Simulation summary

anti-K2NiF4-type Ca₄Bi₂O | r2SCAN0 | theoretical direct band gap 2.786 eV
weberite-type La3TaO7 (Cmcm) | AM05 | theoretical direct band gap 3.630 eV; vs experiment: band gap 4.6 eV (orthorhombic weberite)
monoclinic Mg2 N3 Ta1 (C2/c) | HISS+SOC | theoretical direct band gap 3.981 eV
rhombohedral Cd2 Mg1 O6 W1 (R3), external pressure of 2.5 GPa | r2SCAN+D3(BJ)-ATM | theoretical direct band gap 3.148 eV
trigonal Bi4 Ge1 Te7 (P3̄m1), uniaxially strained by -2.4% along [112̄0] | DD-r2SCANH | theoretical direct band gap 0.856 eV; vs experiment: unstrained Bi4 Ge1 Te7 (P-3m1): band gap 0.22 eV (0 K)
Mg2BeSe3 (Cc) | HSE | theoretical direct band gap 3.800 eV
scheelite-type ScVO₄ (I4₁/a), under biaxial strain of -1.5% in the (001) plane | GW (G0W0@r2SCAN) | theoretical direct band gap 4.147 eV; vs experiment: unstrained ScVO4 (I41/amd): optical gap 3.49 eV (77 K, lowest band of the luminescence excitation spectrum)
orthorhombic Al1 Ga1 N2 (Pmn2₁) | MS-B86bl | theoretical direct band gap 3.021 eV